When SeTe11(001) surface [C2, monoclinic] (thickness t = 5.9 Å) is calculated with revPBE, the calculated smallest direct gap is 1.055 eV. When ordered LiTa0.5Nb0.5O3(11-20) surface [R-3, rhombohedral] (thickness t = 10.4 Å) is calculated with PBEsol (remark: doubtful: the cells may differ in a second way, such as a distortion that only some of them made, so their differences needn't come from the stated change), the calculated smallest direct gap is 3.107 eV. We ran HSE06@PBE on ordered GeS0.2Te0.8(010) surface [Cm, monoclinic] (thickness t = 6.1 Å) (remark: doubtful) and found that its calculated smallest direct gap is 0.786 eV. We ran HSEsol on delafossite AgInO2(11-20) surface (thickness t = 4.9 Å) and found that its calculated smallest direct gap is 1.786 eV. In the lab, bulk AgInO2 (3-layer polytype, R-3m) shows a smallest direct gap of 3.0 eV (powder, diffuse reflectance). When ordered Sn0.25Si0.25Ge0.5(11-20) surface [R3m, rhombohedral] (hydrogen-terminated film, 6.2 Å thick) is calculated with PBE, the calculated smallest direct gap is 1.578 eV. We ran HSEsol on a sheet of Sb2Se3 [Pnma] (1 layer) and found that its calculated smallest direct gap is 1.342 eV. Measurements on bulk Sb2Se3 (orthorhombic, Pnma) find a smallest direct gap of 1.17 eV (298 K). When H6Na2Pt(110) surface [Fm-3m, cubic] (thickness t = 7.7 Å) is calculated with TPSS, the calculated smallest direct gap is 4.156 eV. We ran PBE on ordered Hf0.25Zr0.75O2(010) surface [Immm, orthorhombic] (thickness t = 6.9 Å) and found that its calculated smallest direct gap is 3.831 eV.